Relaxed structures from a DFT study of Re on Ga's site in GaSb (F-43m)

They can include metastable forms and reference structures, such as a clean host or a free molecule. Learned potentials proposed many of the starting structures, and made any amorphous part.

A periodic cell (Ga26ReSb27, charge -4), relaxed in HSE06 with forces of up to 0.20 eV/Å left:
54
Lattice="9.157 0 -9.157 0 9.157 -9.157 9.157 9.157 0" pbc="T T T"
Ga 12.235 12.15 -18.196
Ga 15.373 15.369 -18.192
Sb 17.04 17.05 -17.002
Sb 13.759 13.783 -16.784
Sb 10.805 10.592 -16.651
Ga 18.231 15.361 -15.348
Ga 15.354 18.287 -15.345
Ga 9.269 12.156 -15.229
Ga 15.249 12.231 -15.241
Ga 12.246 15.273 -15.228
Sb 16.787 13.794 -13.753
Sb 10.7 7.57 -13.718
Sb 7.641 10.692 -13.721
Sb 13.765 10.704 -13.708
Sb 10.695 13.781 -13.711
Sb 13.736 16.904 -13.734
Ga 9.179 9.135 -12.213
Ga 18.185 12.139 -12.243
Ga 6.138 12.234 -12.172
Ga 12.233 12.229 -12.221
Ga 15.219 15.27 -12.245
Ga 12.148 6.01 -12.13
Ga 9.276 15.363 -12.102
Ga 12.12 18.288 -12.119
Sb 16.712 10.547 -10.771
Sb 7.639 7.596 -10.676
Sb 13.741 7.562 -10.67
Sb 4.588 10.69 -10.671
Sb 10.689 10.702 -10.676
Sb 7.637 13.828 -10.674
Sb 13.715 13.793 -10.673
Sb 10.637 4.405 -10.644
Sb 10.46 17.049 -10.439
Ga 15.236 12.134 -9.286
Ga 9.153 5.999 -9.16
Ga 12.224 9.133 -9.166
Ga 12.118 15.366 -9.239
Re 9.182 0.443 -9.131
Ga 6.101 9.134 -9.137
Ga 9.17 12.28 -9.145
Sb 7.667 4.409 -7.674
Sb 4.596 7.572 -7.612
Sb 10.669 7.593 -7.644
Sb 7.637 10.702 -7.628
Sb 13.739 10.69 -7.636
Sb 10.709 13.816 -7.606
Ga 6.18 6.012 -6.163
Ga 3.051 3.066 -6.111
Ga 9.147 9.135 -6.091
Ga 3.141 9.11 -6.014
Sb 4.591 4.596 -4.564
Sb 7.645 7.565 -4.572
Sb 10.679 10.694 -4.579
Ga 6.055 9.085 -3.102

A periodic cell (Ga26ReSb27, charge -3, net moment 1 μB), relaxed in HSE06 with forces of up to 0.13 eV/Å left:
54
Lattice="9.157 0 -9.157 0 9.157 -9.157 9.157 9.157 0" pbc="T T T"
Ga 12.215 12.169 -18.228
Ga 15.337 15.316 -18.229
Sb 16.996 16.952 -16.997
Sb 13.743 13.762 -16.785
Sb 10.765 10.616 -16.676
Ga 18.23 15.311 -15.338
Ga 15.348 18.256 -15.349
Ga 9.226 12.18 -15.235
Ga 15.245 12.224 -15.242
Ga 12.242 15.265 -15.227
Sb 10.673 7.578 -13.742
Sb 7.627 10.676 -13.742
Sb 13.737 10.685 -13.729
Sb 10.689 13.765 -13.719
Sb 16.787 13.763 -13.737
Sb 13.733 16.879 -13.729
Ga 12.176 6.055 -12.176
Ga 9.165 9.139 -12.219
Ga 6.114 12.189 -12.184
Ga 12.226 12.224 -12.217
Ga 18.219 12.153 -12.211
Ga 15.226 15.263 -12.236
Ga 9.233 15.31 -12.131
Ga 12.109 18.252 -12.118
Sb 10.664 4.484 -10.672
Sb 7.629 7.607 -10.68
Sb 13.744 7.581 -10.676
Sb 16.74 10.552 -10.736
Sb 4.556 10.672 -10.675
Sb 10.686 10.688 -10.683
Sb 7.618 13.77 -10.687
Sb 13.727 13.765 -10.669
Sb 10.454 16.951 -10.473
Ga 9.153 6.04 -9.155
Ga 12.219 9.135 -9.162
Ga 15.259 12.15 -9.247
Ga 9.154 12.239 -9.154
Ga 12.119 15.316 -9.233
Re 9.182 0.315 -9.122
Ga 6.089 9.138 -9.144
Sb 7.633 4.487 -7.643
Sb 4.563 7.58 -7.634
Sb 10.676 7.602 -7.63
Sb 7.623 10.688 -7.624
Sb 13.748 10.675 -7.635
Sb 10.689 13.766 -7.617
Ga 6.128 6.056 -6.13
Ga 9.144 9.136 -6.088
Ga 12.192 12.186 -6.118
Ga 3.103 9.115 -6.043
Sb 4.573 4.553 -4.574
Sb 7.63 7.581 -4.564
Sb 10.673 10.678 -4.562
Ga 6.058 9.124 -3.093

A periodic cell (Ga26ReSb27, net moment 2 μB), relaxed in HSE06:
54
Lattice="9.157 0 -9.157 0 9.157 -9.157 9.157 9.157 0" pbc="T T T"
Sb 16.863 16.832 -16.855
Sb 13.734 13.743 -16.792
Sb 10.71 10.62 -16.73
Ga 12.216 15.266 -15.259
Ga 9.155 12.209 -15.244
Sb 10.693 7.63 -13.718
Sb 7.631 10.68 -13.73
Sb 13.732 10.714 -13.738
Sb 10.687 13.747 -13.731
Sb 16.79 13.744 -13.737
Sb 13.736 16.809 -13.735
Ga 9.159 9.155 -12.202
Ga 6.107 12.21 -12.209
Ga 12.205 12.217 -12.199
Ga 15.255 15.263 -12.209
Sb 10.682 4.558 -10.668
Sb 7.632 7.626 -10.681
Sb 13.731 7.628 -10.686
Sb 16.77 10.595 -10.733
Sb 4.582 10.684 -10.682
Sb 10.681 10.689 -10.678
Sb 7.624 13.743 -10.686
Sb 13.736 13.74 -10.671
Sb 10.598 16.836 -10.622
Ga 3.034 6.128 -9.154
Ga 9.158 6.095 -9.155
Ga 15.274 6.123 -9.155
Ga 6.106 9.153 -9.157
Ga 12.209 9.153 -9.158
Ga 9.154 12.218 -9.158
Ga 15.269 12.179 -9.165
Re 9.161 0.099 -9.149
Ga 3.055 12.186 -9.141
Sb 7.634 4.556 -7.642
Sb 4.586 7.627 -7.628
Sb 10.681 7.629 -7.632
Sb 7.631 10.687 -7.635
Sb 13.729 10.684 -7.631
Sb 10.686 13.739 -7.63
Ga 6.127 0.007 -6.129
Ga 3.05 3.056 -6.102
Ga 0.021 6.119 -6.104
Ga 6.109 6.085 -6.116
Ga 3.098 9.14 -6.059
Ga 9.152 9.153 -6.108
Ga 6.11 12.217 -6.113
Sb 4.578 4.577 -4.577
Sb 7.618 7.629 -4.591
Sb 10.683 10.679 -4.586
Ga 9.143 6.117 -3.054
Ga 6.055 9.143 -3.102
Ga 9.169 12.203 -3.06
Ga 3.03 0.006 -3.027
Ga 3.05 6.087 -3.038

A periodic cell (Ga26ReSb27), relaxed in HSE06 with forces of up to 0.10 eV/Å left:
54
Lattice="9.157 0 -9.157 0 9.157 -9.157 9.157 9.157 0" pbc="T T T"
Sb 10.628 10.628 -16.841
Sb 13.728 13.732 -16.786
Sb 16.813 16.818 -16.811
Ga 9.167 6.113 -15.254
Ga 12.209 9.172 -15.261
Ga 9.159 12.2 -15.268
Sb 10.695 7.637 -13.729
Sb 7.639 10.691 -13.722
Sb 13.734 10.716 -13.736
Sb 10.682 13.734 -13.741
Sb 16.792 13.733 -13.728
Sb 13.736 16.807 -13.734
Ga 6.104 6.108 -12.21
Ga 9.16 9.149 -12.204
Ga 15.26 9.172 -12.211
Ga 6.108 12.214 -12.202
Ga 12.201 12.216 -12.199
Sb 10.69 4.577 -10.687
Sb 7.635 7.625 -10.678
Sb 13.734 7.637 -10.691
Sb 4.587 10.688 -10.674
Sb 10.68 10.684 -10.68
Sb 7.634 13.744 -10.681
Sb 13.743 13.732 -10.68
Sb 10.66 16.818 -10.656
Sb 16.84 10.631 -10.632
Ga 6.114 3.042 -9.152
Ga 9.157 6.089 -9.156
Ga 15.259 6.11 -9.162
Ga 6.108 9.148 -9.155
Ga 12.206 9.149 -9.158
Ga 3.044 12.198 -9.155
Ga 9.156 12.213 -9.157
Re 9.153 18.271 -9.159
Ga 3.056 6.11 -9.146
Sb 7.626 4.577 -7.624
Sb 4.581 7.636 -7.621
Sb 10.678 7.625 -7.635
Sb 7.631 10.684 -7.635
Sb 13.727 10.686 -7.639
Sb 10.679 13.742 -7.633
Ga 6.109 0.03 -6.104
Ga 6.101 6.097 -6.102
Ga 12.212 6.111 -6.101
Ga 9.153 9.15 -6.109
Ga 6.115 12.216 -6.111
Ga 12.207 12.213 -6.11
Sb 4.578 4.571 -4.578
Sb 7.62 7.636 -4.582
Sb 10.675 10.688 -4.59
Ga 3.058 6.098 -3.051
Ga 9.151 6.112 -3.057
Ga 3.049 0.03 -3.05
Ga 0.005 3.044 -3.044

A periodic cell (Ga26ReSb27, charge -2, net moment 2 μB), relaxed in HSE06 with forces of up to 0.11 eV/Å left:
54
Lattice="9.157 0 -9.157 0 9.157 -9.157 9.157 9.157 0" pbc="T T T"
Ga 12.2 12.204 -18.267
Ga 15.297 15.263 -18.272
Sb 16.93 16.812 -16.921
Sb 10.67 10.659 -16.788
Sb 13.731 13.747 -16.783
Ga 12.2 9.187 -15.267
Ga 9.199 12.211 -15.264
Ga 18.28 15.262 -15.29
Ga 15.342 18.263 -15.339
Ga 15.249 12.213 -15.248
Ga 12.236 15.274 -15.236
Sb 10.68 7.619 -13.758
Sb 7.633 10.685 -13.759
Sb 13.736 10.675 -13.734
Sb 10.693 13.747 -13.739
Sb 16.779 13.752 -13.733
Sb 13.734 16.871 -13.735
Ga 12.207 6.112 -12.201
Ga 9.158 9.15 -12.226
Ga 15.274 9.184 -12.199
Ga 6.105 12.184 -12.204
Ga 12.224 12.213 -12.22
Ga 18.269 12.213 -12.207
Ga 9.196 15.259 -12.179
Ga 15.235 15.277 -12.233
Ga 12.126 18.263 -12.132
Sb 10.688 4.565 -10.688
Sb 7.627 7.627 -10.686
Sb 13.764 7.619 -10.677
Sb 4.549 10.682 -10.679
Sb 10.69 10.679 -10.688
Sb 16.804 10.657 -10.68
Sb 7.622 13.734 -10.691
Sb 13.738 13.752 -10.686
Sb 10.538 16.813 -10.548
Re 9.156 0.097 -9.155
Ga 9.157 6.087 -9.156
Ga 12.229 9.149 -9.157
Ga 6.086 9.15 -9.155
Ga 9.159 12.214 -9.155
Ga 15.27 12.205 -9.204
Ga 12.173 15.267 -9.192
Sb 7.624 4.566 -7.627
Sb 4.553 7.621 -7.633
Sb 10.686 7.626 -7.627
Sb 7.625 10.68 -7.625
Sb 13.764 10.683 -7.636
Sb 10.695 13.732 -7.619
Ga 6.109 6.112 -6.108
Ga 9.156 9.149 -6.085
Ga 12.213 12.183 -6.105
Sb 4.579 4.572 -4.576
Sb 7.635 7.618 -4.552
Sb 10.679 10.687 -4.554

A periodic cell (Ga26ReSb27, charge -2), relaxed in HSE06 with forces of up to 0.13 eV/Å left:
54
Lattice="9.157 0 -9.157 0 9.157 -9.157 9.157 9.157 0" pbc="T T T"
Ga 12.212 12.186 -18.27
Ga 15.318 15.298 -18.27
Sb 16.948 16.94 -16.976
Sb 13.744 13.756 -16.794
Sb 10.783 10.611 -16.667
Ga 15.254 12.223 -15.256
Ga 18.261 15.305 -15.33
Ga 15.323 18.261 -15.326
Ga 9.193 12.194 -15.248
Ga 12.226 15.26 -15.248
Sb 7.619 10.679 -13.752
Sb 10.673 7.599 -13.741
Sb 13.729 10.7 -13.741
Sb 10.684 13.755 -13.725
Sb 16.796 13.753 -13.742
Sb 13.735 16.827 -13.735
Ga 12.193 6.083 -12.19
Ga 9.16 9.157 -12.225
Ga 6.102 12.189 -12.206
Ga 12.217 12.223 -12.212
Ga 18.259 12.162 -12.199
Ga 9.201 15.294 -12.161
Ga 15.245 15.26 -12.222
Ga 12.142 18.261 -12.151
Sb 10.663 4.532 -10.674
Sb 7.628 7.634 -10.685
Sb 13.747 7.608 -10.685
Sb 16.748 10.516 -10.738
Sb 4.554 10.677 -10.69
Sb 10.687 10.681 -10.684
Sb 7.617 13.741 -10.698
Sb 13.73 13.753 -10.666
Sb 10.487 16.938 -10.532
Ga 9.158 6.095 -9.155
Ga 6.087 9.157 -9.154
Ga 12.232 9.156 -9.158
Ga 9.157 12.224 -9.156
Ga 15.281 12.155 -9.217
Ga 12.132 15.308 -9.208
Re 9.197 0.259 -9.121
Sb 7.638 4.533 -7.651
Sb 4.568 7.6 -7.642
Sb 10.685 7.636 -7.627
Sb 7.627 10.681 -7.627
Sb 13.756 10.685 -7.622
Sb 10.695 13.741 -7.616
Ga 6.12 6.083 -6.124
Ga 9.155 9.157 -6.082
Ga 12.213 12.194 -6.105
Ga 3.12 9.105 -6.033
Sb 4.579 4.576 -4.577
Sb 7.626 7.605 -4.57
Sb 10.694 10.687 -4.563
Ga 6.04 9.133 -3.12

A periodic cell (Ga26ReSb27, charge +1, net moment 3 μB), relaxed in HSE06:
54
Lattice="9.157 0 -9.157 0 9.157 -9.157 9.157 9.157 0" pbc="T T T"
Sb 10.706 10.597 -16.76
Sb 13.725 13.731 -16.795
Sb 16.776 16.812 -16.808
Ga 9.148 12.195 -15.259
Sb 10.684 7.625 -13.727
Sb 7.637 10.682 -13.72
Sb 13.725 10.718 -13.744
Sb 10.678 13.732 -13.744
Sb 16.779 13.73 -13.74
Sb 13.728 16.782 -13.743
Ga 9.153 9.139 -12.204
Ga 12.19 12.21 -12.204
Ga 15.257 15.256 -12.21
Sb 10.667 4.549 -10.681
Sb 7.627 7.616 -10.686
Sb 13.705 7.622 -10.703
Sb 16.747 10.575 -10.726
Sb 4.594 10.682 -10.678
Sb 10.669 10.682 -10.69
Sb 7.627 13.738 -10.688
Sb 13.731 13.727 -10.687
Sb 10.663 16.813 -10.693
Re 9.15 0.018 -9.163
Ga 9.147 6.082 -9.166
Ga 6.108 9.139 -9.16
Ga 12.183 9.138 -9.173
Ga 3.051 12.193 -9.169
Ga 9.146 12.203 -9.167
Ga 3.052 6.113 -9.135
Ga 15.254 12.186 -9.146
Sb 13.699 10.675 -7.652
Sb 7.633 4.55 -7.643
Sb 4.588 7.624 -7.627
Sb 10.668 7.613 -7.644
Sb 7.622 10.682 -7.644
Sb 10.665 13.738 -7.646
Ga 6.082 0.065 -6.094
Ga 0.016 6.112 -6.101
Ga 6.101 6.072 -6.118
Ga 12.198 6.1 -6.116
Ga 3.099 9.13 -6.057
Ga 9.14 9.138 -6.13
Ga 6.107 12.21 -6.123
Ga 12.193 12.217 -6.119
Sb 4.566 4.565 -4.59
Sb 7.612 7.623 -4.606
Sb 10.66 10.675 -4.612
Ga 3.063 0.064 -3.075
Ga 6.101 3.061 -3.057
Ga 3.035 6.072 -3.057
Ga 9.128 6.106 -3.076
Ga 6.034 9.123 -3.122
Ga 9.161 12.189 -3.063
Ga 6.083 6.107 -0.034

A periodic cell (Ga26ReSb27, charge +2, net moment 2 μB), relaxed in DD-RSH-CAM:
54
Lattice="9.157 0 -9.157 0 9.157 -9.157 9.157 9.157 0" pbc="T T T"
Sb 10.584 10.626 -16.889
Sb 13.713 13.711 -16.782
Sb 16.737 16.772 -16.755
Sb 10.688 13.715 -13.751
Sb 10.678 7.644 -13.735
Sb 7.632 10.679 -13.713
Sb 13.723 10.715 -13.747
Sb 16.766 13.714 -13.738
Sb 13.727 16.752 -13.743
Ga 6.11 6.099 -12.204
Ga 9.151 9.144 -12.201
Ga 12.184 12.194 -12.201
Sb 10.672 4.604 -10.693
Sb 7.622 7.627 -10.691
Sb 13.716 7.642 -10.697
Sb 4.598 10.678 -10.678
Sb 10.672 10.67 -10.688
Sb 7.635 13.715 -10.678
Sb 13.738 13.711 -10.705
Sb 10.724 16.774 -10.722
Sb 16.85 10.647 -10.617
Ga 9.145 6.115 -9.168
Ga 6.112 9.143 -9.163
Ga 12.182 9.138 -9.167
Ga 9.148 12.178 -9.165
Re 9.133 18.169 -9.178
Ga 6.088 3.063 -9.101
Ga 3.081 6.074 -9.107
Sb 7.624 4.603 -7.637
Sb 4.582 7.643 -7.632
Sb 10.67 7.621 -7.641
Sb 7.624 10.67 -7.642
Sb 13.696 10.671 -7.65
Sb 10.663 13.71 -7.65
Ga 6.057 0.072 -6.069
Ga 3.047 3.062 -6.109
Ga 9.098 3.064 -6.104
Ga 0.043 6.077 -6.08
Ga 6.086 6.107 -6.096
Ga 12.188 6.099 -6.124
Ga 9.145 9.139 -6.13
Ga 3.043 9.154 -6.114
Ga 6.113 12.194 -6.13
Sb 4.57 4.573 -4.587
Sb 7.62 7.641 -4.593
Sb 10.664 10.672 -4.617
Ga 3.088 0.073 -3.099
Ga 0.049 3.065 -3.072
Ga 6.095 3.067 -3.058
Ga 3.057 6.108 -3.075
Ga 9.107 6.08 -3.087
Ga 6.091 9.154 -3.066
Ga 3.046 3.063 -0.064
Ga 6.062 6.076 -0.057

A periodic cell (Ga26ReSb27, charge +1, net moment 1 μB), relaxed in DD-RSH-CAM with forces of up to 0.15 eV/Å left:
54
Lattice="9.157 0 -9.157 0 9.157 -9.157 9.157 9.157 0" pbc="T T T"
Sb 10.587 10.617 -16.864
Sb 13.714 13.716 -16.795
Sb 16.79 16.789 -16.796
Ga 12.197 9.179 -15.275
Sb 10.693 7.648 -13.736
Sb 7.632 10.682 -13.729
Sb 13.73 10.707 -13.738
Sb 10.681 13.725 -13.742
Sb 16.781 13.721 -13.735
Sb 13.732 16.787 -13.739
Ga 9.153 9.149 -12.209
Ga 15.263 9.175 -12.204
Ga 12.197 12.204 -12.199
Ga 15.258 15.255 -12.208
Sb 10.684 4.597 -10.683
Sb 7.622 7.63 -10.69
Sb 13.73 7.642 -10.693
Sb 4.585 10.69 -10.684
Sb 10.677 10.676 -10.685
Sb 7.626 13.726 -10.68
Sb 13.744 13.716 -10.68
Sb 10.677 16.796 -10.674
Sb 16.867 10.628 -10.623
Ga 9.15 6.112 -9.162
Ga 12.202 9.149 -9.159
Ga 6.099 9.15 -9.163
Ga 9.15 12.193 -9.162
Re 9.142 18.217 -9.165
Ga 6.117 3.041 -9.13
Ga 3.066 6.095 -9.129
Sb 7.623 4.596 -7.635
Sb 4.575 7.644 -7.624
Sb 10.679 7.626 -7.634
Sb 7.625 10.675 -7.638
Sb 13.716 10.686 -7.639
Sb 10.675 13.722 -7.642
Ga 6.091 0.041 -6.102
Ga 3.044 3.058 -6.101
Ga 9.118 3.06 -6.109
Ga 0.041 6.092 -6.086
Ga 6.093 6.109 -6.101
Ga 12.204 6.101 -6.111
Ga 9.149 9.146 -6.115
Ga 6.107 12.203 -6.121
Sb 4.572 4.58 -4.583
Sb 7.614 7.644 -4.583
Sb 10.671 10.677 -4.595
Ga 3.059 0.04 -3.062
Ga 0.039 3.061 -3.055
Ga 6.101 3.059 -3.063
Ga 3.057 6.111 -3.06
Ga 9.116 6.095 -3.071
Ga 3.029 3.039 -0.026
Ga 6.082 6.094 -0.026

A periodic cell (Ga26ReSb27, charge -1, net moment 1 μB), relaxed in DD-RSH-CAM with forces of up to 0.17 eV/Å left:
54
Lattice="9.157 0 -9.157 0 9.157 -9.157 9.157 9.157 0" pbc="T T T"
Ga 12.207 12.19 -18.279
Ga 15.291 15.293 -18.288
Sb 16.894 16.873 -16.898
Sb 13.74 13.75 -16.793
Sb 10.713 10.621 -16.746
Ga 9.19 12.195 -15.256
Ga 15.267 12.227 -15.258
Ga 18.294 15.296 -15.286
Ga 15.306 18.301 -15.298
Ga 12.224 15.266 -15.248
Sb 10.687 7.625 -13.732
Sb 7.631 10.691 -13.737
Sb 13.738 10.713 -13.731
Sb 16.805 13.746 -13.729
Sb 10.681 13.752 -13.728
Sb 13.74 16.83 -13.731
Ga 12.202 6.096 -12.193
Ga 9.161 9.158 -12.211
Ga 15.232 9.16 -12.237
Ga 6.114 12.213 -12.197
Ga 12.212 12.227 -12.201
Ga 18.289 12.179 -12.189
Ga 9.184 15.292 -12.182
Ga 15.254 15.264 -12.213
Ga 12.172 18.3 -12.165
Sb 10.683 4.553 -10.676
Sb 7.635 7.629 -10.679
Sb 13.742 7.626 -10.682
Sb 16.79 10.575 -10.688
Sb 4.575 10.69 -10.68
Sb 10.684 10.69 -10.677
Sb 13.742 13.744 -10.66
Sb 7.631 13.76 -10.683
Sb 10.57 16.873 -10.579
Ga 9.161 6.088 -9.151
Ga 6.102 9.157 -9.152
Ga 12.219 9.155 -9.154
Ga 9.159 12.229 -9.153
Ga 15.284 12.174 -9.18
Ga 12.18 15.297 -9.173
Re 9.179 0.121 -9.135
Sb 7.636 4.553 -7.629
Sb 4.581 7.625 -7.625
Sb 10.685 7.63 -7.627
Sb 7.635 10.69 -7.627
Sb 13.742 10.688 -7.624
Sb 10.688 13.755 -7.623
Ga 3.052 3.056 -6.104
Ga 6.119 6.097 -6.109
Ga 3.092 9.152 -6.063
Ga 9.159 9.156 -6.092
Sb 4.582 4.581 -4.573
Sb 7.63 7.627 -4.569
Sb 10.689 10.689 -4.57

A periodic cell (Ga26ReSb27, charge -4), relaxed in DD-RSH-CAM:
54
Lattice="9.157 0 -9.157 0 9.157 -9.157 9.157 9.157 0" pbc="T T T"
Ga 12.236 12.15 -18.19
Ga 15.382 15.373 -18.191
Sb 17.036 17.068 -17
Sb 13.765 13.79 -16.785
Sb 10.818 10.584 -16.638
Ga 18.229 15.365 -15.358
Ga 15.35 18.291 -15.34
Ga 9.274 12.155 -15.227
Ga 15.252 12.23 -15.244
Ga 12.243 15.273 -15.23
Sb 16.787 13.801 -13.759
Sb 10.699 7.564 -13.716
Sb 7.641 10.695 -13.72
Sb 13.764 10.706 -13.709
Sb 10.694 13.787 -13.705
Sb 13.735 16.897 -13.734
Ga 9.18 9.136 -12.214
Ga 18.18 12.139 -12.246
Ga 6.132 12.236 -12.177
Ga 12.231 12.229 -12.217
Ga 15.223 15.273 -12.241
Ga 12.141 6.004 -12.125
Ga 9.278 15.367 -12.093
Ga 12.125 18.292 -12.124
Sb 16.699 10.54 -10.785
Sb 7.643 7.598 -10.671
Sb 13.737 7.554 -10.67
Sb 4.588 10.692 -10.67
Sb 10.689 10.699 -10.675
Sb 7.633 13.826 -10.678
Sb 13.709 13.801 -10.673
Sb 10.632 4.393 -10.641
Sb 10.462 17.067 -10.442
Ga 15.233 12.134 -9.293
Ga 9.154 5.995 -9.159
Ga 12.226 9.132 -9.167
Ga 12.108 15.37 -9.241
Re 9.183 0.457 -9.131
Ga 6.1 9.135 -9.136
Ga 9.17 12.28 -9.146
Sb 7.669 4.396 -7.678
Sb 4.599 7.565 -7.614
Sb 10.666 7.595 -7.646
Sb 7.638 10.7 -7.627
Sb 13.738 10.693 -7.636
Sb 10.712 13.812 -7.603
Ga 6.186 6.007 -6.169
Ga 3.057 3.068 -6.105
Ga 9.146 9.135 -6.088
Ga 3.151 9.094 -6.005
Sb 4.591 4.608 -4.564
Sb 7.645 7.556 -4.575
Sb 10.679 10.697 -4.581
Ga 6.044 9.07 -3.112

A periodic cell (Ga26ReSb27, charge -3, net moment 1 μB), relaxed in DD-RSH-CAM:
54
Lattice="9.157 0 -9.157 0 9.157 -9.157 9.157 9.157 0" pbc="T T T"
Ga 12.216 12.171 -18.225
Ga 15.342 15.317 -18.228
Sb 16.996 16.961 -16.996
Sb 13.747 13.767 -16.783
Sb 10.775 10.613 -16.667
Ga 18.229 15.31 -15.343
Ga 15.346 18.257 -15.347
Ga 9.229 12.182 -15.234
Ga 15.248 12.222 -15.245
Ga 12.239 15.268 -15.229
Sb 10.672 7.573 -13.742
Sb 7.628 10.677 -13.743
Sb 13.736 10.689 -13.728
Sb 10.691 13.769 -13.714
Sb 16.783 13.768 -13.74
Sb 13.733 16.876 -13.73
Ga 12.173 6.051 -12.173
Ga 9.165 9.138 -12.22
Ga 6.109 12.187 -12.188
Ga 12.223 12.221 -12.213
Ga 18.215 12.155 -12.214
Ga 15.227 15.267 -12.233
Ga 9.234 15.311 -12.127
Ga 12.111 18.254 -12.12
Sb 10.66 4.479 -10.67
Sb 7.632 7.61 -10.676
Sb 13.743 7.577 -10.677
Sb 16.734 10.549 -10.744
Sb 4.555 10.672 -10.674
Sb 10.683 10.684 -10.681
Sb 7.615 13.766 -10.691
Sb 13.724 13.769 -10.672
Sb 10.456 16.961 -10.474
Ga 15.257 12.15 -9.252
Ga 9.153 6.041 -9.154
Ga 12.222 9.135 -9.162
Ga 9.154 12.24 -9.153
Ga 12.114 15.316 -9.235
Re 9.183 0.324 -9.122
Ga 6.087 9.137 -9.143
Sb 7.634 4.482 -7.646
Sb 4.562 7.576 -7.635
Sb 10.674 7.607 -7.632
Sb 7.625 10.684 -7.626
Sb 13.749 10.677 -7.635
Sb 10.694 13.762 -7.613
Ga 6.13 6.053 -6.134
Ga 9.143 9.135 -6.085
Ga 12.197 12.185 -6.113
Ga 3.11 9.106 -6.037
Sb 4.574 4.559 -4.575
Sb 7.629 7.576 -4.564
Sb 10.673 10.678 -4.562
Ga 6.052 9.117 -3.099

A periodic cell (Ga26ReSb27, net moment 2 μB), relaxed in DD-RSH-CAM:
54
Lattice="9.157 0 -9.157 0 9.157 -9.157 9.157 9.157 0" pbc="T T T"
Sb 16.87 16.838 -16.863
Sb 13.734 13.743 -16.793
Sb 10.71 10.611 -16.729
Ga 12.216 15.267 -15.258
Ga 9.159 12.204 -15.248
Sb 10.693 7.63 -13.718
Sb 7.631 10.681 -13.732
Sb 13.732 10.719 -13.738
Sb 10.685 13.748 -13.731
Sb 16.791 13.744 -13.737
Sb 13.736 16.812 -13.735
Ga 9.158 9.155 -12.203
Ga 6.107 12.21 -12.209
Ga 12.204 12.219 -12.197
Ga 15.255 15.264 -12.21
Sb 10.681 4.555 -10.667
Sb 7.632 7.626 -10.681
Sb 13.731 7.628 -10.685
Sb 16.77 10.584 -10.734
Sb 4.58 10.684 -10.682
Sb 10.68 10.688 -10.677
Sb 7.625 13.745 -10.687
Sb 13.737 13.74 -10.669
Sb 10.591 16.843 -10.615
Ga 3.033 6.131 -9.155
Ga 9.157 6.095 -9.155
Ga 15.275 6.125 -9.153
Ga 6.105 9.153 -9.157
Ga 12.209 9.153 -9.157
Ga 9.153 12.219 -9.158
Ga 15.273 12.175 -9.168
Re 9.161 0.105 -9.148
Ga 3.051 12.182 -9.138
Sb 7.636 4.553 -7.643
Sb 4.586 7.627 -7.629
Sb 10.681 7.628 -7.632
Sb 7.631 10.686 -7.636
Sb 13.73 10.684 -7.631
Sb 10.685 13.74 -7.631
Ga 6.131 0.005 -6.132
Ga 3.05 3.056 -6.103
Ga 0.018 6.123 -6.107
Ga 6.111 6.085 -6.118
Ga 3.101 9.14 -6.057
Ga 9.152 9.153 -6.107
Ga 6.111 12.218 -6.114
Sb 4.579 4.578 -4.577
Sb 7.618 7.628 -4.591
Sb 10.683 10.679 -4.585
Ga 9.145 6.12 -3.051
Ga 6.052 9.143 -3.105
Ga 9.165 12.199 -3.056
Ga 3.026 0.004 -3.024
Ga 3.048 6.086 -3.036

A periodic cell (Ga26ReSb27), relaxed in DD-RSH-CAM with forces of up to 0.12 eV/Å left:
54
Lattice="9.157 0 -9.157 0 9.157 -9.157 9.157 9.157 0" pbc="T T T"
Ga 12.199 12.195 -18.308
Sb 10.62 10.619 -16.848
Sb 13.729 13.733 -16.787
Sb 16.814 16.823 -16.811
Ga 9.168 6.116 -15.254
Ga 12.208 9.176 -15.262
Ga 9.163 12.198 -15.269
Sb 10.698 7.637 -13.728
Sb 7.64 10.692 -13.722
Sb 13.734 10.719 -13.736
Sb 10.682 13.735 -13.739
Sb 16.792 13.734 -13.729
Sb 13.737 16.807 -13.734
Ga 6.104 6.108 -12.21
Ga 9.16 9.149 -12.204
Ga 15.26 9.175 -12.21
Ga 6.108 12.215 -12.202
Ga 12.2 12.217 -12.198
Sb 10.689 4.574 -10.685
Sb 7.636 7.624 -10.678
Sb 13.734 7.637 -10.692
Sb 4.588 10.689 -10.672
Sb 10.68 10.684 -10.68
Sb 7.634 13.745 -10.681
Sb 13.743 13.732 -10.679
Sb 10.659 16.823 -10.655
Sb 16.846 10.624 -10.626
Ga 6.117 3.039 -9.155
Ga 9.157 6.088 -9.156
Ga 15.26 6.113 -9.162
Ga 6.108 9.147 -9.155
Ga 12.205 9.148 -9.159
Ga 9.156 12.213 -9.157
Re 9.152 18.265 -9.16
Ga 3.055 6.113 -9.146
Sb 7.627 4.573 -7.625
Sb 4.581 7.637 -7.619
Sb 10.678 7.624 -7.635
Sb 7.631 10.684 -7.635
Sb 13.726 10.687 -7.64
Sb 10.678 13.743 -7.633
Ga 6.109 0.033 -6.104
Ga 6.102 6.095 -6.104
Ga 12.212 6.111 -6.101
Ga 9.153 9.149 -6.109
Ga 6.116 12.217 -6.111
Ga 12.207 12.214 -6.111
Sb 4.577 4.572 -4.578
Sb 7.617 7.636 -4.583
Sb 10.674 10.689 -4.591
Ga 3.05 0.033 -3.05
Ga 9.151 6.116 -3.056
Ga 0.002 3.043 -3.042
Ga 3.057 6.096 -3.049
